crystal, space group, theory, remark, result, observed
Si3As4, P-43m, PET-OMAD-S (machine-learned potential), -, GH 41.19 GPa; VRH Young's modulus 101.0 GPa; stiffness matrix element C11 100.2 GPa; stiffness matrix element C12 42.01 GPa; stiffness matrix element C44 51.99 GPa; νH 0.226, -
CdSnO3, R32, DFT-PBEsol, -, GH 48.85 GPa; VRH Young's modulus 132.4 GPa; stiffness matrix element C11 242.3 GPa; stiffness matrix element C12 149.8 GPa, -
FePtNi, P3m1, EAM (force field), -, GH 47.57 GPa; VRH Young's modulus 130.5 GPa; stiffness matrix element C11 272.1 GPa; stiffness matrix element C12 146.9 GPa; stiffness matrix element C13 108.9 GPa; stiffness matrix element C33 260.8 GPa, -
MgZnCdO3, Cm, MACE-MPA-0 (machine-learned potential), -, GH 30.07 GPa; VRH Young's modulus 82.29 GPa; maximum zone-centre phonon frequency ω_max of the modelled cell 531.4 cm^-1; mixing enthalpy with respect to Cm MgZn2O3 and Cm MgCd2O3 5.863 meV atom⁻¹, -
ordered In0.5Al0.125Ga0.375N, Pm, SevenNet-0 (machine-learned potential), -, GH 65.61 GPa; VRH Young's modulus 171.8 GPa; maximum zone-centre phonon frequency ω_max of the modelled cell 646.2 cm^-1; mixing enthalpy with respect to Pm InGaN2 and Pm InAlN2 -2.160 meV atom⁻¹, -
K2NaLiTa4O12, Amm2, SevenNet-l3i5 (machine-learned potential), -, GH 82.19 GPa; VRH Young's modulus 208.7 GPa; maximum zone-centre phonon frequency ω_max of the modelled cell 915.4 cm^-1, -
TiMoAl6, C2/m, EAM (force field), doubtful: it relaxed to a cell whose proportions differ from the given one's by over 8%, GH 20.71 GPa; VRH Young's modulus 54.72 GPa; νH 0.321; longitudinal sound velocity vl (polycrystalline) 4.590 km/s; shear sound speed (polycrystalline) 2.356 km/s; Debye temperature from elastic constants 305.5 K, -
HfZrGeSiO8, Pm, SevenNet-l3i5+D3(BJ) (machine-learned potential), -, GH 107.9 GPa; VRH Young's modulus 279.4 GPa; maximum zone-centre phonon frequency ω_max of the modelled cell 844.2 cm^-1; νH 0.295; longitudinal sound velocity vl (polycrystalline) 7.595 km/s; shear sound speed (polycrystalline) 4.096 km/s, -
PtCuGaAs, P3m1, MACE-MPA-0 (machine-learned potential), -, GH 21.62 GPa; VRH Young's modulus 60.28 GPa; stiffness matrix element C11 107.1 GPa; stiffness matrix element C12 89.76 GPa; stiffness matrix element C13 67.48 GPa; stiffness matrix element C33 204.5 GPa, -
HfTa4C5, C2/m, PET-MAD-S 1.6 (machine-learned potential), -, GH 144.5 GPa; VRH Young's modulus 363.1 GPa; νH 0.257; longitudinal sound velocity vl (polycrystalline) 5.594 km/s; shear sound speed (polycrystalline) 3.200 km/s; Debye temperature from elastic constants 471.4 K, "Ta0.8Hf0.2C (alloy, Fm-3m): Young's modulus 484 GPa (nanoindentation)"
Ta6B4AlSi, C2/m, PET-MAD-S 1.6 (machine-learned potential), -, GH 122.9 GPa; VRH Young's modulus 302.8 GPa; maximum zone-centre phonon frequency ω_max of the modelled cell 709.2 cm^-1, -
ScSbSe2Te, R3m, PBE+D3(BJ), -, GH 26.30 GPa; VRH Young's modulus 64.86 GPa; stiffness matrix element C11 85.65 GPa; stiffness matrix element C12 24.08 GPa; stiffness matrix element C13 22.50 GPa, -
ordered Mg0.5Zn0.5O, P-4m2, DFT-PBEsol, -, GH 42.42 GPa; VRH Young's modulus 114.9 GPa; mixing enthalpy with respect to F-43m ZnO and F-43m MgO -12.91 meV atom⁻¹, -
FeNiSi, Cmcm, PET-OMat-S (machine-learned potential), not the ground state, GH 62.60 GPa; VRH Young's modulus 168.8 GPa; maximum zone-centre phonon frequency ω_max of the modelled cell 362.8 cm^-1, -
MoB4, Immm, PET-OMat-S (machine-learned potential), -, GH 221.9 GPa; VRH Young's modulus 513.1 GPa, -
SnGe5C6, Cm, PET-OMAD-S (machine-learned potential), -, "GH 124.4 GPa; VRH Young's modulus 299.1 GPa; maximum zone-centre phonon frequency ω_max of the modelled cell 759.9 cm^-1; νH 0.202; hardness (Vickers, empirical estimate) 18.78 GPa; longitudinal sound velocity vl (polycrystalline) 7.385 km/s", -
Mg2GeO4, I-42d, rigid-ion Morse (force field), -, GH 31.61 GPa; VRH Young's modulus 86.08 GPa; stiffness matrix element C11 118.1 GPa; stiffness matrix element C12 80.78 GPa; stiffness matrix element C13 110.4 GPa; stiffness matrix element C33 160.8 GPa, "Mg2GeO4 (spinel, Fd-3m): shear modulus 110 GPa (single crystal, 298 K)"
Sc2MgS4 thiospinel, -, PET-OMAD-S (machine-learned potential), -, GH 22.34 GPa; VRH Young's modulus 60.66 GPa; stiffness matrix element C11 89.84 GPa; stiffness matrix element C12 61.64 GPa; stiffness matrix element C44 30.42 GPa, -
ordered LiCl0.75Br0.25, R-3m, PET-OMat-S (machine-learned potential), -, GH 18.77 GPa; VRH Young's modulus 46.42 GPa; stiffness matrix element C11 57.71 GPa; stiffness matrix element C12 17.62 GPa; stiffness matrix element C13 13.32 GPa; stiffness matrix element C33 60.71 GPa, -
Ni3AgAl6, P-3m1, MACE-MPA-0 (machine-learned potential), -, GH 69.94 GPa; VRH Young's modulus 177.1 GPa; stiffness matrix element C11 215.0 GPa; stiffness matrix element C12 83.04 GPa; stiffness matrix element C13 67.97 GPa; stiffness matrix element C33 271.7 GPa, -
InTaO2S2, Cmmm, SevenNet-l3i5 (machine-learned potential), -, GH 38.83 GPa; VRH Young's modulus 103.2 GPa; νH 0.329; longitudinal sound velocity vl (polycrystalline) 4.905 km/s; shear sound speed (polycrystalline) 2.475 km/s; Debye temperature from elastic constants 320.6 K, -
ferroelectric LiNbO3, -, MACE-MPA-0+D3(BJ) (machine-learned potential), -, GH 51.77 GPa; VRH Young's modulus 133.1 GPa; stiffness matrix element C11 185.8 GPa; stiffness matrix element C12 62.38 GPa; stiffness matrix element C13 59.17 GPa; stiffness matrix element C33 195.6 GPa, "shear modulus 68 GPa, Young's modulus 170 GPa, C11 203 GPa (trigonal, 298 K), C12 53 GPa (trigonal, single crystal, 298 K), C13 75 GPa (single crystal), C33 245 GPa (trigonal, single crystal, 298 K)"
PbSi5Ge3C3, Cm, PET-MAD-S 1.6 (machine-learned potential), -, GH 60.52 GPa; VRH Young's modulus 151.8 GPa; maximum zone-centre phonon frequency ω_max of the modelled cell 772.0 cm^-1; mixing enthalpy with respect to Cm PbSi5Ge6 and Cm PbSi5C6 277.7 meV atom⁻¹; νH 0.254; longitudinal sound velocity vl (polycrystalline) 6.058 km/s, -
ordered Mg0.375Hg0.125Zn0.5S, R3m, PET-OMAD-S (machine-learned potential), -, GH 23.06 GPa; VRH Young's modulus 61.85 GPa; stiffness matrix element C11 100.9 GPa; stiffness matrix element C12 47.02 GPa; stiffness matrix element C13 43.14 GPa; stiffness matrix element C33 115.2 GPa, -
HfNbZrTiO8, Pm, MACE-MPA-0 (machine-learned potential), -, GH 45.96 GPa; VRH Young's modulus 124.0 GPa; maximum zone-centre phonon frequency ω_max of the modelled cell 637.9 cm^-1; mixing enthalpy with respect to Pm Hf2ZrTiO8 and Pm Nb2ZrTiO8 -21.94 meV atom⁻¹; νH 0.349; longitudinal sound velocity vl (polycrystalline) 5.491 km/s, -
SrLaBi, I4/mmm, PET-MAD-S 1.6 (machine-learned potential), -, GH 21.59 GPa; VRH Young's modulus 53.52 GPa; stiffness matrix element C11 52.88 GPa; stiffness matrix element C12 18.37 GPa; stiffness matrix element C13 23.53 GPa; stiffness matrix element C33 78.85 GPa, -
ordered Si0.125Ge0.875, P-43m, PET-OMat-S (machine-learned potential), -, "GH 44.95 GPa; VRH Young's modulus 107.2 GPa; enthalpy of mixing ΔH_mix with respect to pure Fd-3m silicon and Fd-3m germanium 9.868 meV atom⁻¹; νH 0.193; hardness (Vickers, empirical estimate) 6.788 GPa; longitudinal sound velocity vl (polycrystalline) 4.983 km/s", -
hexagonal diamond Si, P63/mmc, DFT-r2SCAN, -, GH 68.47 GPa; VRH Young's modulus 166.4 GPa; stiffness matrix element C11 200.1 GPa; stiffness matrix element C12 53.11 GPa; stiffness matrix element C13 35.47 GPa; stiffness matrix element C33 228.3 GPa, "Si (Fd-3m): shear modulus 68.1 GPa (treated as isotropic solid); Si (diamond, Fd-3m): Young's modulus 160 GPa"
Ca3GaAl2Sb, Imm2, SevenNet-l3i5 (machine-learned potential), -, GH 17.86 GPa; VRH Young's modulus 46.40 GPa; νH 0.299; longitudinal sound velocity vl (polycrystalline) 4.409 km/s; shear sound speed (polycrystalline) 2.360 km/s; Debye temperature from elastic constants 261.4 K, -
HfSnS4, Pc, MACE-MPA-0 (machine-learned potential), -, GH 31.02 GPa; VRH Young's modulus 82.03 GPa; νH 0.322; longitudinal sound velocity vl (polycrystalline) 4.544 km/s; shear sound speed (polycrystalline) 2.326 km/s; Debye temperature from elastic constants 283.3 K, -
HfGeSi4N8, Pm, GFN1-xTB (tight binding), -, GH 41.17 GPa; VRH Young's modulus 111.3 GPa; maximum zone-centre phonon frequency ω_max of the modelled cell 984.3 cm^-1; νH 0.352; longitudinal sound velocity vl (polycrystalline) 6.231 km/s; shear sound speed (polycrystalline) 2.981 km/s, -
ordered Sc0.6Al0.4N, C2/m, PET-MAD-S 1.6 (machine-learned potential), -, GH 169.4 GPa; VRH Young's modulus 401.3 GPa; maximum zone-centre phonon frequency ω_max of the modelled cell 709.3 cm^-1; νH 0.184; longitudinal sound velocity vl (polycrystalline) 10.15 km/s; shear sound speed (polycrystalline) 6.315 km/s, -